Computed values

## jeppeite (Ti6K2O13)
BLYP results
cell volume per atom: 13.4 A^3/atom
observed: volume 12.73 Å³/atom (diffraction)

## EuKPSe4 in P2_1/m, monoclinic
optB86b-vdW results
cell volume per atom: 28.7 A^3/atom
observed: volume 29.30 Å³/atom (173 K, diffraction)

## alpha-MnAs
DFT-PBE results
cell volume per atom: 15.9 A^3/atom
observed: MnAs (Pnma): volume 16.73 Å³/atom (diffraction)

## YbB6 in Pm-3m
rev-vdW-DF2 results
cell volume per atom: 9.9 A^3/atom

## full-Heusler FeCo2Si
DFT-HSE06 results
cell volume per atom: 11.1 A^3/atom

## ZnErCsSe3 in Cmcm, orthorhombic
DFT-PBEsol results
cell volume per atom: 28.8 A^3/atom
observed: volume 29.45 Å³/atom (153 K, diffraction)

## NbBr5 in P-1, triclinic
r2SCAN0 results
cell volume per atom: 33.6 A^3/atom
observed: volume 30.28 Å³/atom (215 K, diffraction)

## YRh2 in Fd-3m
B3LYP results
cell volume per atom: 18.1 A^3/atom
observed: volume 17.56 Å³/atom (diffraction)

## ZnCu2GeSe4 in I-4, tetragonal
DFT-r2SCAN results
cell volume per atom: 21.8 A^3/atom
observed: ZnCu2GeSe4 (I-42m): volume 21.73 Å³/atom (diffraction)

## δ-SnCsI3
HSEsol results
cell volume per atom: 43.0 A^3/atom
observed: volume 43.59 Å³/atom (300 K, diffraction)

## α-Sm
BEEF-vdW results
cell volume per atom: 34.0 A^3/atom
observed: volume 33.12 Å³/atom (diffraction)

## Al2ZnO4 spinel in Fd-3m, cubic
revPBE+D3 results
cell volume per atom: 9.5 A^3/atom
observed: volume 9.44 Å³/atom (diffraction)

## Ni3S4 in Fd-3m, cubic
MS2 results
cell volume per atom: 15.2 A^3/atom
observed: volume 16.05 Å³/atom (diffraction)

## Al in Fm-3m
vdW-DF2 results
cell volume per atom: 17.1 A^3/atom
observed: volume 16.41 Å³/atom (diffraction)

## VCo3 in P63/mmc
vdW-DF3-opt2 results
cell volume per atom: 10.6 A^3/atom
observed: VCo3 (P6/mmm): volume 11.21 Å³/atom (diffraction)

## 1T-ZrSe2
r2SCAN+rVV10 results
cell volume per atom: 25.6 A^3/atom

## AuRbCl4 in C2/c, monoclinic
r2SCAN+D4 results
cell volume per atom: 29.3 A^3/atom
observed: volume 29.33 Å³/atom (diffraction)

## farringtonite Mg3(PO4)2 in P21/c
DFT-HSE06 results
cell volume per atom: 12.3 A^3/atom
observed: volume 12.24 Å³/atom (296 K, diffraction)

## alpha-Zn2BaAs2
SCAN results
cell volume per atom: 22.9 A^3/atom
observed: volume 23.19 Å³/atom (diffraction)

## CaAl2Si2O7(OH)2·H2O in Cmcm, orthorhombic
AM05 results
cell volume per atom: 8.9 A^3/atom
observed: volume 8.90 Å³/atom (diffraction)

## AsI3 in R-3, rhombohedral
MACE-MPA-0 (a learned potential that was trained on PBE), at its own relaxed structure and not DFT's results
cell volume per atom: 44.1 A^3/atom
observed: volume 40.19 Å³/atom (diffraction)

## Cs2Sb in Pnma, orthorhombic
DFT-r2SCAN results
cell volume per atom: 49.5 A^3/atom
observed: volume 46.27 Å³/atom (diffraction)

## Al2Fe3Si3O12 in Ia-3d, cubic
MS2 results
cell volume per atom: 9.5 A^3/atom
observed: volume 9.54 Å³/atom (100 K, diffraction)

## VCuRb2S4 in Fddd, orthorhombic
optB88-vdW results
cell volume per atom: 26.2 A^3/atom
observed: volume 26.55 Å³/atom (293 K, diffraction)

## BaMn2As2 in I4/mmm
MS2 results
cell volume per atom: 22.5 A^3/atom

## C15 HfZn2 in Fd-3m
r2SCANh results
cell volume per atom: 16.2 A^3/atom
observed: volume 16.34 Å³/atom (diffraction)

## GdNO5H2 in P2_1, monoclinic
RPBE results
remark: it relaxed far from the starting structure
cell volume per atom: 11.8 A^3/atom
observed: volume 10.11 Å³/atom (296 K, diffraction)

## orthorhombic ZnSiN2 in Pna2_1, orthorhombic
HSE06+D3 results
cell volume per atom: 10.1 A^3/atom

## Ga2CaO4 in Pna2_1, orthorhombic
r2SCAN0 results
cell volume per atom: 12.8 A^3/atom
observed: volume 12.69 Å³/atom (diffraction)

## Ti2Na2Sb2O in I4/mmm, tetragonal
vdW-DF3-opt2 results
cell volume per atom: 20.1 A^3/atom
observed: volume 20.40 Å³/atom (diffraction)

## MnCoNiLi3O6 in C2, monoclinic
BEEF-vdW results
cell volume per atom: 8.7 A^3/atom

## Heusler GaNbNi2 in Fm-3m, cubic
MS2 results
cell volume per atom: 13.0 A^3/atom